Calculated properties

compound & space group & case & method & calculated E$_{g}$ [eV] & expt. \\
\hline
tetragonal Ga$_{2}$Se$_{2}$Te & I4$_{1}$md & ε_[001] = -3%, uniaxial & HSEsol & 2.47 & - \\
cubic perovskite CaCsCl$_{3}$ & - & - & evGW0@r2SCAN & 8.56 & - \\
cubic NbScO$_{4}$ & F-43m & keeping the AlNbO$_{4}$ lattice & DFT-HSE06 & 6.60 & unstrained NbScO4 (monoclinic wolframite-type, P2/c): band gap = 4.8 eV (powder, UV-vis diffuse reflectance) \\
tetragonal BiZrY & I4/mmm & - & DFT-r2SCAN & 0.00 & - \\
tetragonal Mg$_{3}$BN$_{3}$ & P4/mmm & +2% biaxial strain parallel to (001), zero out-of-plane strain & DFT-HSE06 & 1.12 & - \\
Sc4SSeTe4 & Pm & - & HSE06+D3(BJ) & 1.25 & - \\
Zr2TiTe6 & C2/m & - & r2SCAN+rVV10 & 0.00 & - \\
trigonal InScYN$_{3}$ & P3m1 & - & DFT-PBEsol & 1.10 & - \\
MgTl2SiTe4 & I-42m & -3% [100] uniaxial strain & DFT-HSE06 & 1.15 & - \\
monoclinic In$_{2}$ScAg$_{3}$Se$_{6}$ & C2/m & - & DFT-HSE06 & 1.61 & - \\
tetragonal CuPt$_{2}$Si & P4/mmm & - & DFT-PBEsol & 0.00 & - \\
monoclinic VTi$_{2}$C$_{2}$N & C2/m & - & PBEsol+DMFT & 0.00 & - \\
monoclinic Sn$_{2}$Ge$_{3}$S$_{2}$Te$_{3}$ & Cm & ε_[100] = -0.5%, uniaxial & DFT-HSE06 & 0.80 & - \\
Nb3CuAu2Zn6 & Cmmm & -2.4% uniaxial strain along [010] & optB88-vdW & 0.00 & - \\
monoclinic AuAgBa$_{2}$Sb$_{2}$ & Pc & ε_[100] = +1%, uniaxial & HISS & 0.53 & - \\
orthorhombic Ga$_{3}$AlAsSb$_{3}$ & Pmm2 & - & DFT-HSE06 & 0.84 & - \\
cubic AlCu$_{2}$Ti & Fm-3m & -1.6% (001) biaxial strain & DFT-HSE06 & 0.00 & - \\
monoclinic In$_{2}$TlCsCl$_{4}$ & P2/m & - & DD-RSH-CAM & 3.92 & - \\
orthorhombic AlB$_{2}$N$_{3}$ & Imm2 & +1% (010) biaxial strain & DD-RSH-CAM & 5.34 & - \\
orthorhombic AuKRbAs & Ama2 & at p = 6 GPa & DFT-HSE06 & 1.54 & - \\
tetragonal NbBiO$_{4}$ & I4$_{1}$/a & - & DFT-HSE06 & 4.13 & NbBiO4 (phase not stated): band gap = 3.5 eV \\
Al4PAs3 & Pmm2 & - & DFT-HSE06 & 1.99 & - \\
Hg2V2O7 & C2/m & - & DFT-PBEsol & 1.64 & - \\
monoclinic Al$_{2}$GaScN$_{4}$ & P2/m & - & DD-r2SCANH & 3.19 & - \\
trigonal Se & - & ε_[0001] = +1%, uniaxial & LDA (VWN) & 0.68 & unstrained Se (grey (trigonal), P3121): band gap = 1.8 eV \\
alpha-Zr$_{2}$N$_{2}$S & - & under uniaxial strain of -2.4% in the [0001] direction, other dimensions fixed & DFT (LDA) & 0.55 & Zr2N2S (P63/mmc): optical gap = 2.9 eV (film, nanostructure, 99 nm, ellipsometry) \\
hexagonal LaSF & P-6m2 & - & DD-r2SCANH+SOC & 3.10 & LaSF (tetragonal, PbFCl type, P4/nmm): optical gap = 3.0 eV (diffuse reflectance) \\
rhombohedral BiY$_{6}$O$_{12}$ & R-3 & ε_[0001] = -2.4%, uniaxial & DFT (LDA) & 0.00 & - \\
hexagonal Al$_{3}$CoIr$_{2}$Ti$_{3}$ & P-62m & - & TM & 0.00 & - \\
tetragonal PbGeP$_{2}$ & I-42d & keeping the CdGeP$_{2}$ lattice & WC & 0.00 & - \\
trigonal SnSi$_{3}$ & P-3m1 & at p = 1.5 GPa & DFT-HSE06 & 0.44 & - \\
InGa2Al3Sb6 & P3m1 & -1% biaxial strain in the (11-20) plane & r2SCAN50 & 2.81 & - \\